Computed values

[r2SCAN] Ir3Ti2Ca [P4/mmm, no. 123]: lattice parameter a = 3.061 angstrom, c = 10.59 angstrom
[PBEsol] Ir4Pt4Cu5Ni [P1]: ΔE_f = 0.04 eV atom⁻¹
[r²SCAN+rVV10] Ni3Rh3IrMo [P-4m2, no. 115]: V/N = 12.7 Å3/atom
[PBEsol] In2Au3Sb [C2/m, no. 12], neutral antimony antisite on the gold site (SbAu) (site 2 of 2), 36-atom supercell, referenced to the pure elements (remark: doubtful): formation energy = 0.94 eV
[HSE06] CuBa [R-3m, no. 166], (11-20) surface plane, 6.6 Å slab: DOS within ~0.2 eV of E_F = 0.573 states/eV per atom
[optB88-vdW] CuSrO2, (100) thin film, thickness ~9 Å, Ni replacing the outermost Cu atoms: DOS within ~0.2 eV of E_F = 0.354 states/eV per atom, degree of spin polarisation around E_F = -37.58 %, largest atomic spin magnetic moment = 0.541 Bohr magnetons
[PET-MAD-S 1.6 (machine-learned potential)] Pb3CuNb12 [Fm-3, no. 202]: polycrystalline transverse sound velocity = 2.222 km/s, Debye temperature from elastic constants = 279.6 K
[r2SCAN] NbPt2 [Immm]: V/N = 15.8 Å3/atom [measured: volume 15.60 Å³/atom (diffraction)]
[optB88-vdW] MgY2 [P4/mmm], Zr substituting for Y (13-fold site), 1 in 16: DOS within ~0.4 eV of E_F = 1.294 states/eV per atom
[HSE06] σ-dinickel diphosphate [P21/c, no. 14], (010) surface plane, 4.9 Å slab (remark: not the ground state): electron affinity (EA) = 4.06 eV
[r2SCAN] ordered ZrPdAgIn0.5Al0.5 [P-4m2, no. 115]: lattice parameter a = 4.616 angstrom, c = 6.698 angstrom
[PBEsol] Y2MgSe3, (001) thin film, ~9 Å thick, indexed on the ordered crystal's axes: lattice parameter a = 3.952 angstrom, mean nearest-neighbor separation = 2.766 angstrom, vertical distance between the top and bottom atoms = 6.020 angstrom
[r²SCAN+D3(BJ)] Ag2BC11F10 [Cm, no. 8], near configuration: shortest B···B pair distance d_min = 1.726 angstrom
[LDA] Al4NP3 [R3m, no. 160] (remark: doubtful: it includes the strain energy of another functional's geometry): ΔE_f = -0.63 eV atom⁻¹
[HSE06] Al2La3O7 [I4/mmm, no. 139], substitutional indium on the aluminum site (InAl), 1-in-8 replacement: ΔE_sub = 5.21 eV
[MGGAC] Al6Cu3Sr2, (10-10) thin film, approximately 13 Å thick, indexed in the ordered unit cell, with Ag on the outermost Cu sites: computed band-gap energy = 0.00 eV